DFT results

LaScO3 (P3m1), at 3 GPa by DFT-r2SCAN -> calculated band gap 4.0 eV; vs experimental value: LaScO3 (Pnma) at ambient pressure: band gap = 6.0 eV (onset of optical conductivity)